Simulation summary

We ran MACE-MPA-0+D3(BJ) (machine-learned potential) on Ca3Mn2O7 in No. 63 and found that its volume is 11.4 Å³/atom. When Ca3Mn2O7 (Cmcm) is measured, the volume is 11.21 Å³/atom (diffraction).
When orthorhombic strontium tin oxide in No. 62 is calculated with SevenNet-l3i5 (machine-learned potential), the volume is 13.8 Å³/atom. In the lab, it shows a volume of 13.07 Å³/atom (diffraction).
We ran PBE+D3(BJ) on Mo2SSe2Te in No. 156 and found that its volume is 20.1 Å³/atom.
We ran PET-OMat-S (machine-learned potential) on TiWC in P3m1 and found that its volume is 12.7 Å³/atom.
When IrPtNi6Si8 in No. 6 is calculated with PBEsol, the volume is 12.5 Å³/atom.
We ran MACE-MPA-0 (machine-learned potential) on Ba2PbSnO6 in No. 12 and found that its volume is 15.5 Å³/atom.
We ran PBEsol on LiBiPb2O6 in No. 146 (under biaxial strain of -1% in the (0001) plane) and found that its volume is 13.8 Å³/atom.
We ran SevenNet-0 (machine-learned potential) on Bi4NO4Cl in C2/m and found that its volume is 18.9 Å³/atom.
We ran PBEsol on Li6CdTl5 in No. 156 and found that its volume is 20.1 Å³/atom.
We ran PET-OMat-S (machine-learned potential) on KLaBiTaO6 in No. 99 (remark: doubtful: this method may have relaxed the cell to another structure than the given one) and found that its volume is 16.2 Å³/atom.
We ran PBEsol on In3GaAs4 in Cm and found that its volume is 26.8 Å³/atom.
When clausthalite (lead(II) selenide) is calculated with r2SCAN, the volume is 29.4 Å³/atom. In experiments on PbSe (Fm-3m), the volume is 28.45 Å³/atom (120 K, diffraction).
When NbPCl in No. 187 is calculated with optB88-vdW, the volume is 19.5 Å³/atom.
When ZrSi5N8 in No. 6 is calculated with SevenNet-0 (machine-learned potential), the volume is 11.8 Å³/atom.
When tetragonal barium titanium oxide is calculated with SevenNet-0+D3(BJ) (machine-learned potential), the volume is 13.1 Å³/atom. When it is measured, the volume is 12.86 Å³/atom (diffraction).
When KCl (muriate of potash) is calculated with PBE, the volume is 32.5 Å³/atom. When it is measured, the volume is 31.15 Å³/atom (diffraction).
When Ta2ZrN3 in No. 189 is calculated with r2SCAN, the volume is 11.8 Å³/atom.
We ran SevenNet-l3i5 (machine-learned potential) on MgV2O4 in Imma and found that its volume is 11.2 Å³/atom. Experimentally, MgV2O4 (Fd-3m) has a volume of 10.66 Å³/atom (diffraction).
We ran PBE on NiAl2 in No. 139 and found that its volume is 13.5 Å³/atom.
When W3MoS2Te6 in No. 6 (-2.4% uniaxial strain parallel to [100]) is calculated with rev-vdW-DF2, the volume is 24.1 Å³/atom.
When HfZrTiN3 in No. 107 is calculated with PBEsol, the volume is 10.9 Å³/atom.
When Hf2Si3C5 in No. 160 (under biaxial strain of +2% in the (0001) plane) is calculated with PBE, the volume is 13.1 Å³/atom.
When HfZr2TiO8 in No. 25 is calculated with MACE-MPA-0 (machine-learned potential), the volume is 11.3 Å³/atom.
When CuPt-ordered InGaSb2 in R3m (-1% uniaxial strain along [0001]) is calculated with PBE, the volume is 33.1 Å³/atom.